[r2SCAN+rVV10] rock-salt tantalum(IV) carbide: average volume per atom = 11.1 Å³/atom; vs expt.: volume = 11.04 Å³/atom (diffraction)